DFT results

formula  symmetry  system  method  remark  result  observed
Zn₂CuPd  Pmmn  -  r2SCAN+SOC  -  theoretical energy band gap 0.00 eV  -
Hg₄BeSe₅  I-4  +2% biaxial strain in the (001) plane  vdW-DF2  without LO-TO splitting  highest phonon wavenumber at q = 0 (without LO–TO splitting) 361 1/cm  -
Ag₂PdY₃  P4/mmm  at 1.5 GPa  rev-vdW-DF2  -  atomic volume 22.2 Å³ per atom  -
Al₂RhPt₂Ru  P-4m2  -  PET-MAD-S 1.6 (machine-learned potential)  -  min. optical phonon freq. at Γ (imag. as negative) 72.62 1/cm  -
Zn₅MgSSe₅  Pm  -  MN15-L  -  theoretical lowest direct bandgap 2.358 eV  -
Al₂B₃As₃Sb₂  Imm2  -  DFT-PBEsol  -  D(E) averaged from about 0.2 eV below to about 0.2 eV above EF 0.219 states/eV per atom  -
ThTeF₂  Pmmn  -  hybrid DFT (HSE06)  -  atomic volume 19.4 Å³ per atom  -
CuIr₂Ba  R3m  -2.4% biaxial strain in the (0001) plane  DFT-PBEsol  -  D(E) averaged from about 0.2 eV below to about 0.2 eV above EF 0.972 states/eV per atom; mean magnitude of the group velocity on the Fermi surface 2.783 10⁵ m/s; energy relative to the unstrained structure 31.68 meV atom⁻¹; average in-plane stress (tensile positive) -9.777 GPa  -
InAl2P3  Imm2  +1.2% biaxial strain in the (001) plane  DFT-PBEsol  -  energy relative to the unstrained structure 2.125 meV atom⁻¹; average in-plane stress (tensile positive) 1.312 GPa  -
Mo4N3  Cmmm  -  PET-OMAD-S (machine-learned potential)  -  heat of formation -0.54 eV atom⁻¹  -
stannite Cu2CdGeSe4  I-42m  -1.2% biaxial strain in the (001) plane  DFT (LDA)  -  atomic volume 21.9 Å³ per atom  -
Lu₂BaAs₂  I4/mmm  on the lattice of BaSc2As2  DFT (r2SCAN)  -  D(E) averaged from about 0.2 eV below to about 0.2 eV above EF 0.760 states/eV per atom; orientationally averaged unscreened plasma frequency 3.273 eV; Drude ħω_p (ab-plane component) 3.007 eV; Drude plasma frequency for light polarized along c 3.749 eV; bulk resistivity × MFP, directional mean 18.59 10⁻¹⁶ Ω m²; product of resistivity and electron mean free path in the ab plane 18.72 10⁻¹⁶ Ω m²  -
NbLuS₄  C2/c  -  SevenNet-l3i5 (machine-learned potential)  -  bulk modulus 70 GPa  -
Y₂SbSe  P4/mmm  -  MACE-MPA-0 (machine-learned potential)  -  heat of formation -1.47 eV atom⁻¹  -
ZnInGaS3Te  P1  -  DFT (r2SCAN)  -  ⟨ε∞⟩ 6.230; static refractive index n(0) averaged over directions 2.496  -
CaSnO3  R-3  -  hybrid DFT (HSE06)  -  theoretical energy band gap 4.75 eV  band gap 4.4 eV (powder, optical absorption)
PtS  P4₂/m  -1.5% biaxial strain in the (001) plane  DFT (LDA)  doubtful: the gap is so narrow that the bands may be crossed or inverted  theoretical energy band gap 0.11 eV  unstrained PtS (P42/mmc): band gap 0.64 eV (thermal gap)
HgCd₂Sn₃Te₆  P3m1  -  PET-MAD-S 1.6 (machine-learned potential)  without LO-TO splitting  highest phonon wavenumber at q = 0 (without LO–TO splitting) 155 1/cm  -
NiAs-type CuSn  P6₃/mmc  -  rMS-RPBEl  -  atomic volume 18.6 Å³ per atom  volume 19.33 Å³/atom (diffraction)
zinc-blende GeC  F-43m  -  LDA (VWN)  -  theoretical energy band gap 1.59 eV  -
InSbNAs  R3m  -  TASK  -  theoretical energy band gap 0.00 eV  -
AgCaSeCl  R-3m  -1.5% biaxial strain in the (0001) plane  rVV10  without LO-TO splitting  highest phonon wavenumber at q = 0 (without LO–TO splitting) 251 1/cm  -
Na2SrPbCl6  R3  on the lattice of Na2SrPbBr6  DD-r2SCANH  -  theoretical energy band gap 7.30 eV  -
Hf2PtNi  Amm2  -  hybrid DFT (HSE06)  -  theoretical energy band gap 0.00 eV  -
ordered HgGaSe₁.₅Te₀.₅  R3m  -  HSE06+D3(BJ)  -  theoretical energy band gap 0.43 eV  -
wurtzite ZnTe  P63mc  -  hybrid DFT (HSE06)  -  theoretical lowest direct bandgap 2.253 eV  ZnTe (P63mc): band gap 2.3 eV (nanostructure, micro-photoluminescence of single nanowires at room temperature)
Y₂SiSe  P4/mmm  -  RPA@r2SCAN  -  heat of formation -1.48 eV atom⁻¹  -
AlAgNiCo  Pmm2  -  optB88-vdW  -  D(E) averaged from about 0.2 eV below to about 0.2 eV above EF 0.976 states/eV per atom; mean magnitude of the group velocity on the Fermi surface 2.316 10⁵ m/s; spin polarisation near the Fermi level -42.16 %; max. atomic spin moment ms 0.864 μ_B  -
ordered Cd₀.₂Hg₀.₄Zn₀.₄Te  I-4m2  -  DFT-PBEsol  -  arithmetic mean of the Voigt and Reuss shear moduli 17.10 GPa; Hill Young's modulus EH 45.51 GPa; C11 71.86 GPa; C12 24.34 GPa; C13 37.95 GPa  -
Zr2PdIn  P4/mmm  -  SevenNet-l3i5 (machine-learned potential)  without LO-TO splitting  highest phonon wavenumber at q = 0 (without LO–TO splitting) 147 1/cm  -
YCrF6  R-3  -3% biaxial strain in the (0001) plane  DFT (r2SCAN)  -  min. optical phonon freq. at Γ (imag. as negative) 70.54 1/cm  -
CaZnAsH  R-3m  -  DFT-PBEsol  -  heat of formation -0.69 eV atom⁻¹  -